First-principles data

formula	symmetry	system	theory	result	expt.
Ti2TaMoC3	P-1	-	DFT-r2SCAN	unit-cell edge length a 5.328 angstrom; unit-cell edge length b 6.151 angstrom; unit-cell parameter c 6.155 angstrom; mass per unit volume 8.248 g/cm3; average nearest-neighbour interatomic distance 2.106 angstrom; smallest first-neighbour distance of carbon 2.088 angstrom	-
C19Cr2Fe3O19Sb2	#2	uniaxial [010] strain of -3%	r2SCAN+rVV10	unit-cell edge length a 8.851 angstrom; unit-cell edge length b 9.864 angstrom; unit-cell parameter c 15.83 angstrom; mass per unit volume 2.582 g/cm3; average nearest-neighbour interatomic distance 1.278 angstrom; smallest first-neighbour distance of carbon 1.141 angstrom	C19Cr2Fe3O19Sb2 (P-1): a = 9.105, b = 10.458, c = 16.242 Å (single crystal, 293 K, single-crystal X-ray diffraction, on the paper's own axes)
Fe4Pt4Ni	#139	P = 8 GPa	DFT-PBEsol	unit-cell edge length a 7.979 angstrom; unit-cell parameter c 3.594 angstrom; mass per unit volume 15.42 g/cm3; average nearest-neighbour interatomic distance 2.575 angstrom; smallest first-neighbour distance of iron 2.556 angstrom; longest Fe–neighbour distance in the first coordination sphere 2.705 angstrom	-
SnGe8Si3	#156	-	DFT-r2SCAN	unit-cell edge length a 4.006 angstrom; unit-cell parameter c 19.88 angstrom; mass per unit volume 4.713 g/cm3; average nearest-neighbour interatomic distance 2.440 angstrom	-